Simulation summary

MgScIrRh (space group F4̄3m) by DFT-r2SCAN => a-axis lattice constant 6.308 angstrom, crystal density 9.641 g cm⁻³, mean distance to the closest neighbouring atom 2.732 angstrom
elpasolite CABB, under 4 GPa by DFT-r2SCAN => a-axis lattice constant 10.91 angstrom, crystal density 5.433 g cm⁻³, mean distance to the closest neighbouring atom 2.923 angstrom, shortest Ag–neighbor distance in the first coordination shell 2.677 angstrom, maximum distance from Ag to its first-shell neighbors 2.677 angstrom, (V − V_0)/V_0 -10.94 %; vs measured: Cs2AgBiBr6 (cubic double perovskite, Fm-3m) at ambient pressure: a = 11.27 Å (single crystal, single-crystal X-ray diffraction)
Zn₆TiO₈ (space group Fm3̄m), +0.75% axial strain in the [111] direction by DFT-r2SCAN => a-axis lattice constant 8.534 angstrom, crystal density 6.073 g cm⁻³, mean distance to the closest neighbouring atom 2.053 angstrom, shortest Ti–neighbor distance in the first coordination shell 1.966 angstrom, maximum distance from Ti to its first-shell neighbors 1.966 angstrom, mean transverse strain ε_trans -0.221 %
LaCr₂Si₂C (space group P4/mmm), -1% axial strain in the [001] direction by DFT-r2SCAN => a-axis lattice constant 4.007 angstrom, c-axis lattice parameter 5.379 angstrom, crystal density 5.981 g cm⁻³, mean distance to the closest neighbouring atom 2.265 angstrom, shortest Si–neighbor distance in the first coordination shell 2.446 angstrom, maximum distance from Si to its first-shell neighbors 3.162 angstrom; vs measured: unstrained LaCr2Si2C (P4/mmm): a = 4.063, c = 5.43 Å (polycrystal, powder XRD)
ordered Cs₀.₂K₀.₈H (space group C2/m) by DFT-r2SCAN => a-axis lattice constant 13.63 angstrom, cell length b 4.090 angstrom, c-axis lattice parameter 10.13 angstrom, crystal density 1.987 g cm⁻³, mean distance to the closest neighbouring atom 2.797 angstrom, β (conventional cell) 119.4 deg
GeNb₃C₃Sn (space group Pmm2), (001) plane strained biaxially by +1.5% by r²SCAN+rVV10 => a-axis lattice constant 3.522 angstrom, cell length b 3.537 angstrom, c-axis lattice parameter 10.89 angstrom, crystal density 6.196 g cm⁻³, mean distance to the closest neighbouring atom 2.154 angstrom, shortest C–neighbor distance in the first coordination shell 2.034 angstrom
Cs₂PbCl₂At₂ (space group I4/mmm), under 1.5 GPa by DFT-r2SCAN => a-axis lattice constant 5.600 angstrom, c-axis lattice parameter 18.77 angstrom, crystal density 5.439 g cm⁻³, mean distance to the closest neighbouring atom 3.173 angstrom, shortest Cs–neighbor distance in the first coordination shell 3.655 angstrom, maximum distance from Cs to its first-shell neighbors 4.061 angstrom
CaHOF (space group R3m), (0001) plane strained biaxially by -0.8% by DFT-r2SCAN => a-axis lattice constant 3.548 angstrom, c-axis lattice parameter 14.90 angstrom, crystal density 2.333 g cm⁻³, mean distance to the closest neighbouring atom 1.522 angstrom, shortest H–neighbor distance in the first coordination shell 0.968 angstrom, maximum distance from H to its first-shell neighbors 0.968 angstrom
Nb₄Rh₄Sn₃Sb (space group P4̄3m), (111) plane strained biaxially by +1% by DFT-r2SCAN => a-axis lattice constant 6.190 angstrom, crystal density 8.831 g cm⁻³, mean distance to the closest neighbouring atom 2.651 angstrom, shortest Sn–neighbor distance in the first coordination shell 2.679 angstrom, maximum distance from Sn to its first-shell neighbors 2.693 angstrom, perpendicular strain ε_⊥ along the (111) normal -0.956 %
MgHg₃S₂Te₂ (space group R3m) by DFT-r2SCAN => a-axis lattice constant 4.401 angstrom, c-axis lattice parameter 43.14 angstrom, crystal density 6.508 g cm⁻³, mean distance to the closest neighbouring atom 2.644 angstrom, shortest S–neighbor distance in the first coordination shell 2.541 angstrom, maximum distance from S to its first-shell neighbors 2.644 angstrom
Pb₄MgSe₂Te₃ (space group R3m) by DFT-PBEsol => a-axis lattice constant 4.375 angstrom, c-axis lattice parameter 53.88 angstrom, crystal density 7.776 g cm⁻³, mean distance to the closest neighbouring atom 3.046 angstrom
ordered BaSe₀.₂₅Te₀.₇₅ (space group Cmmm) by DFT-HSE06 => a-axis lattice constant 9.829 angstrom, cell length b 13.89 angstrom, c-axis lattice parameter 4.907 angstrom, crystal density 5.012 g cm⁻³, mean distance to the closest neighbouring atom 3.438 angstrom
Al₃N₂P (space group Imm2) by DFT-r2SCAN => a-axis lattice constant 3.323 angstrom, cell length b 10.08 angstrom, c-axis lattice parameter 4.682 angstrom, crystal density 2.964 g cm⁻³, mean distance to the closest neighbouring atom 1.972 angstrom, shortest Al–neighbor distance in the first coordination shell 1.907 angstrom
Ti2Cr (space group Cmcm), +2.4% uniaxial strain along [010] by DFT-r2SCAN => a-axis lattice constant 3.052 angstrom, cell length b 13.13 angstrom, c-axis lattice parameter 4.545 angstrom, crystal density 5.387 g cm⁻³, mean distance to the closest neighbouring atom 2.483 angstrom, shortest Ti–neighbor distance in the first coordination shell 2.478 angstrom
AuInS₂ (space group R3̄m), +2% axial strain in the [0001] direction by DFT-r2SCAN => a-axis lattice constant 3.850 angstrom, c-axis lattice parameter 22.34 angstrom, crystal density 6.529 g cm⁻³, mean distance to the closest neighbouring atom 2.390 angstrom, shortest In–neighbor distance in the first coordination shell 2.636 angstrom, maximum distance from In to its first-shell neighbors 2.636 angstrom
SrAl (space group R-3m) by DFT-r2SCAN => a-axis lattice constant 4.505 angstrom, c-axis lattice parameter 25.39 angstrom, crystal density 2.559 g cm⁻³, mean distance to the closest neighbouring atom 3.026 angstrom; vs measured: SrAl (phase not stated): density 2.782 g/cm³ (X-ray density)
Hf₃BN₂ (space group Immm) by DFT-r2SCAN => a-axis lattice constant 3.273 angstrom, cell length b 4.606 angstrom, c-axis lattice parameter 9.823 angstrom, crystal density 12.88 g cm⁻³, mean distance to the closest neighbouring atom 2.303 angstrom, shortest B–neighbor distance in the first coordination shell 2.303 angstrom
Ga₄N₃As (space group P3m1) by DFT-r2SCAN => a-axis lattice constant 3.362 angstrom, c-axis lattice parameter 11.26 angstrom, crystal density 5.963 g cm⁻³, mean distance to the closest neighbouring atom 2.006 angstrom
RbK₂TlCl₄ (space group P2/m) by DFT-r2SCAN => a-axis lattice constant 7.821 angstrom, cell length b 4.520 angstrom, c-axis lattice parameter 7.882 angstrom, crystal density 3.219 g cm⁻³, mean distance to the closest neighbouring atom 3.173 angstrom, β (conventional cell) 109.3 deg
Cs₂SrMg₂S₄ (space group C2/m), (001) plane strained biaxially by -0.8% by DFT-HSE06 => a-axis lattice constant 16.23 angstrom, cell length b 4.219 angstrom, c-axis lattice parameter 8.234 angstrom, crystal density 3.303 g cm⁻³, mean distance to the closest neighbouring atom 2.733 angstrom, shortest S–neighbor distance in the first coordination shell 2.382 angstrom
Hf₂ZrSe₆ (space group R3̄) by r²SCAN+D3(BJ) => a-axis lattice constant 6.516 angstrom, c-axis lattice parameter 18.59 angstrom, crystal density 6.719 g cm⁻³, mean distance to the closest neighbouring atom 2.670 angstrom
Nb₅Cr (space group Cmmm), (010) plane strained biaxially by -1.2% by DFT-r2SCAN => a-axis lattice constant 4.653 angstrom, cell length b 13.59 angstrom, c-axis lattice parameter 3.201 angstrom, crystal density 8.476 g cm⁻³, mean distance to the closest neighbouring atom 2.710 angstrom, shortest Cr–neighbor distance in the first coordination shell 2.658 angstrom
CdZnSe2 (space group R3m), +1% biaxial strain in the (0001) plane by DFT-r2SCAN => a-axis lattice constant 4.201 angstrom, c-axis lattice parameter 20.46 angstrom, crystal density 5.351 g cm⁻³, mean distance to the closest neighbouring atom 2.511 angstrom, shortest Se–neighbor distance in the first coordination shell 2.445 angstrom, maximum distance from Se to its first-shell neighbors 2.650 angstrom
Ti₃S₂Se₄ (space group P3m1), (0001) plane strained biaxially by +1% by r²SCAN+D3(BJ) => a-axis lattice constant 3.524 angstrom, c-axis lattice parameter 17.75 angstrom, crystal density 4.555 g cm⁻³, mean distance to the closest neighbouring atom 2.493 angstrom, shortest Se–neighbor distance in the first coordination shell 2.542 angstrom, maximum distance from Se to its first-shell neighbors 2.568 angstrom
LaYAg₂ (space group Fm3̄m) by DFT-r2SCAN => a-axis lattice constant 7.459 angstrom, crystal density 7.100 g cm⁻³, mean distance to the closest neighbouring atom 3.230 angstrom
SrNiSi (space group P4/nmm), (001) plane strained biaxially by +1% by DFT-r2SCAN => a-axis lattice constant 4.023 angstrom, c-axis lattice parameter 8.810 angstrom, crystal density 4.061 g cm⁻³, mean distance to the closest neighbouring atom 2.599 angstrom, shortest Sr–neighbor distance in the first coordination shell 3.226 angstrom, maximum distance from Sr to its first-shell neighbors 3.291 angstrom
AuRhO₂ (space group P6₃/mmc) by DFT-r2SCAN => a-axis lattice constant 3.100 angstrom, c-axis lattice parameter 12.25 angstrom, crystal density 10.81 g cm⁻³, mean distance to the closest neighbouring atom 2.053 angstrom
open-framework elemental silicon (Si24) (space group Cmcm) by DFT-HSE06 => a-axis lattice constant 3.829 angstrom, cell length b 10.69 angstrom, c-axis lattice parameter 12.69 angstrom, crystal density 2.155 g cm⁻³, mean distance to the closest neighbouring atom 2.340 angstrom, shortest Si–neighbor distance in the first coordination shell 2.335 angstrom; vs measured: a = 3.818, b = 10.692, c = 12.637 Å (powder X-ray diffraction, on the paper's own axes), density 2.163 g/cm³ (Si24)
NaAgF2 (space group P21/m) by DFT-r2SCAN => a-axis lattice constant 4.680 angstrom, cell length b 3.260 angstrom, c-axis lattice parameter 7.010 angstrom, crystal density 5.263 g cm⁻³, mean distance to the closest neighbouring atom 2.289 angstrom, β (conventional cell) 95.01 deg
Ag₂Al₂TeSe₃ (space group C2) by DFT-HSE06 => a-axis lattice constant 12.68 angstrom, cell length b 6.058 angstrom, c-axis lattice parameter 6.169 angstrom, crystal density 5.017 g cm⁻³, mean distance to the closest neighbouring atom 2.496 angstrom, β (conventional cell) 117.6 deg
3R-tantalum(IV) selenide (space group R3m), under 2 GPa by r²SCAN+D3(BJ) => a-axis lattice constant 3.423 angstrom, c-axis lattice parameter 18.77 angstrom, crystal density 8.865 g cm⁻³, mean distance to the closest neighbouring atom 2.581 angstrom, shortest Se–neighbor distance in the first coordination shell 2.579 angstrom, maximum distance from Se to its first-shell neighbors 2.583 angstrom; vs measured: TaSe2 (3R, R3m) at ambient pressure: a = 3.437 Å, density 8.6 g/cm³
hexagonal zinc(II) sulfide, +1.5% axial strain in the [11̄00] direction by DFT-r2SCAN => a-axis lattice constant 3.842 angstrom, c-axis lattice parameter 6.226 angstrom, crystal density 4.108 g cm⁻³, mean distance to the closest neighbouring atom 2.337 angstrom, shortest Zn–neighbor distance in the first coordination shell 2.337 angstrom, maximum distance from Zn to its first-shell neighbors 2.343 angstrom; vs measured: unstrained ZnS (wurtzite 2H, P63mc): density 4.09 g/cm³ (X-ray density); unstrained ZnS (wurtzite, P63mc): a = 3.84, c = 6.28 Å